First-principles data

1. Hg2Mo2O7 in #2: r²SCAN average volume per atom 16 Å³ per atom
2. Bi6Ti3O14Te in Pnc2: r²SCAN average volume per atom 14 Å³ per atom
3. Ni3PtAl4 in #123: r²SCAN average volume per atom 12 Å³ per atom
4. BaAu2Sn2 in #129: r²SCAN average volume per atom 26 Å³ per atom; vs lab value: volume = 25.76 Å³/atom (273 K, diffraction)
5. SeO2 in #176: r2SCAN+rVV10 average volume per atom 16 Å³ per atom; vs lab value: SeO2 (P42/mbc): volume = 14.58 Å³/atom (139 K, diffraction)
6. LiTiAl6 in #225: r²SCAN average volume per atom 16 Å³ per atom
7. Li5BN4 in #123: r²SCAN average volume per atom 10 Å³ per atom
8. GaGe2AsH2Cl2 in P3m1: r2SCAN+rVV10 average volume per atom 22 Å³ per atom
9. KCu2Se2 in I4/mmm: r²SCAN average volume per atom 21 Å³ per atom; vs lab value: KCu2Se2 (Fmmm): volume = 21.91 Å³/atom (diffraction)
10. CaTiVCo2Sb3 in P3m1: r²SCAN average volume per atom 20 Å³ per atom
11. ZrTi2O in #65: r2SCAN+rVV10 average volume per atom 15 Å³ per atom
12. Rb4LiSn8TeI3Br8Cl8 in #1: HSEsol average volume per atom 34 Å³ per atom
13. Zr2SnGeTe2 in #129: r²SCAN average volume per atom 23 Å³ per atom
14. SiAsS in #2: r2SCAN+rVV10 average volume per atom 23 Å³ per atom
15. LiGaTi2O6 in #12: r²SCAN average volume per atom 11 Å³ per atom
16. HoCu3CrTi3O12 in #148: r2SCAN+U average volume per atom 10 Å³ per atom